H2HgSiO4 (#6) by GGA-PBEsol => mean distance from the Hg site to its 14 nearest neighbours 2.586 Å
ZnAg2Ge (Fm-3m), on the lattice of LiAg2Ge by PW91 => density of states within about 0.2 eV of the Fermi level 0.313 states/eV per atom, mean Fermi velocity 9.759 10⁵ m/s
Pb2ZnSTe2 (P3m1) by HSEsol => calculated band gap 1.5 eV
L12 YAl3 by LDA => Poisson's ratio (Hill average) 0.183, longitudinal speed of sound in a polycrystal 6.761 km/s, transverse speed of sound in a polycrystal 4.209 km/s, elastic Debye temperature 523.2 K
Mg2AsBr (#160) by PET-OMat-S+D3(BJ) (machine-learned potential) => bulk modulus 29 GPa
Ba3Sn2As4 (#14), uniaxial strain ∥ [001]: +3.6% by LDA => longest distance from Sn to its first shell of neighbours 2.798 Å, mean transverse strain -1.069 %
Ga4Se3S (#156), -3.6% biaxial strain in (0001), no Poisson relaxation by PBE+D3(BJ) => mean distance to the nearest neighbour 2.404 Å, shortest distance from Ga to its first shell of neighbours 2.341 Å, longest distance from Ga to its first shell of neighbours 2.431 Å
hexagonal K2MnF6 by PBE+U => net moment 0.3 μB per atom
Cd2SSe (#156) by PET-MAD-S 1.6 (machine-learned potential) => volume 27 Å³ per atom
InGaN2 (P-4m2) by r²SCAN => lowest optical phonon at the zone centre (negative if imaginary) 147.5 cm⁻¹
SnSi3 (#51), uniaxial strain ∥ [010]: +4.5% by GGA-PBE => lattice constant a 3.951 Å, lattice constant b 4.267 Å, lattice constant c 11.46 Å, density 3.489 g/cm³, mean distance to the nearest neighbour 2.444 Å, shortest distance from Si to its first shell of neighbours 2.389 Å
WPI (#187) by PET-MAD-S 1.6 (machine-learned potential) (remark: doubtful: it includes the strain energy of another functional's geometry) => energy of formation 0.4 eV per atom
BiPO5 (#9) by GGA-PBE => lowest optical phonon at the zone centre (negative if imaginary) 65.56 cm⁻¹
TiSiO4 (Cmmm) by revPBE => hole mass (harmonic mean over directions) 1.844 m_e
WSeTe, ultrathin sheet by HSE => calculated band gap 1.8 eV
Mn3Pt3Ni2 (#99) by GGA-PBE (remark: not the ground state; doubtful: it includes the strain energy of another functional's geometry) => energy of formation -0.1 eV per atom
NiV2O6, sheet, +1% biaxial strain in its plane by GGA-PBEsol => ionization potential 6.0 eV
In4Al2Sb2PN3 (#6) by GGA-PBEsol => energy of formation -0.2 eV per atom
PbAlGeH (#156), uniaxial strain ∥ [0001]: +1.5% by GGA-PBEsol => lattice constant a 4.212 Å, lattice constant c 4.812 Å, density 6.913 g/cm³, mean distance to the nearest neighbour 2.116 Å, shortest distance from H to its first shell of neighbours 1.729 Å, longest distance from H to its first shell of neighbours 1.729 Å
WReS4, ultrathin sheet, -2% in-plane uniaxial strain perpendicular to the shortest lattice vector by LDA => work function 4.5 eV
Pb2TiSnO6 (#87) by GGA-PBEsol => density 8.848 g/cm³, mean distance to the nearest neighbour 2.104 Å, lattice constant a 5.612 Å, lattice constant c 8.067 Å, mean distance from the Pb site to its 12 nearest neighbours 2.828 Å
SiGe (#156) by LDA => volume 21 Å³ per atom
cubic KNbO3 by GW (G0W0@LDA) => calculated band gap 2.6 eV
Ge3Si2 (#166), +2.4% biaxial strain in (0001), no Poisson relaxation by r²SCAN => energy relative to the unstrained cell 15.90 meV/atom, mean in-plane stress, positive in tension 4.645 GPa
K2SbNbO6 (#123) by SevenNet-0 (machine-learned potential) => bulk modulus 158 GPa
BaPbHfZrO6 (#82) by r²SCAN => density 8.236 g/cm³, mean distance to the nearest neighbour 2.213 Å, lattice constant a 5.851 Å, lattice constant c 8.365 Å, mean distance from the Pb site to its 4 nearest neighbours 2.687 Å
NiO (#166), uniaxial strain ∥ [0001]: +1.2% by MACE-MPA-0 (machine-learned potential) => volume 10 Å³ per atom [experimental value: unstrained NiO (Fm-3m): volume 9.12 Å³/atom (diffraction)]
HfMoO5 (#6) by LDA => calculated band gap 0.6 eV
CoZnOS (#156), -2.4% (0001) biaxial strain by MACE-MPA-0 (machine-learned potential) => volume 16 Å³ per atom
Cd3SSeTe (#8), Cm ordering, 57% unlike pairs by GGA-PBE (remark: doubtful: it includes the strain energy of another functional's geometry) => energy of formation -0.6 eV per atom
MnBi2Se4, ultrathin sheet by HSE => calculated band gap 1.5 eV
Bi (#129), under 4.5 GPa pressure by GGA-PBE => lowest optical phonon at the zone centre (negative if imaginary) 46.19 cm⁻¹